DFT results

Q: What does GGA-PBEsol give for cubic perovskite SrHfO3?
A: The atomic volume is 13.7 Å^3/atom.

Q: What does SCAN give for ordered BaZr0.5Ti0.5O3 (#99) (+3% biaxial strain parallel to (001), zero out-of-plane strain)?
A: The calculated band gap E_g is 2.73 eV.
As measured, unstrained BaZr0.5Ti0.5O3 (alloy, Pm-3m) has a band gap of 3.3 eV (diffuse reflectance).

Q: What does PBE0@PBE give for SnHfSiO6 (#1) (at the lattice parameters of GeHfSiO6)?
A: The calculated band gap E_g is 5.95 eV.

Task: estimate the mBJ result for ordered RbAuI2.5Cl0.5 (#8) (ε_biax = -2% in the (100) plane).
Answer: calculated smallest direct gap 0.511 eV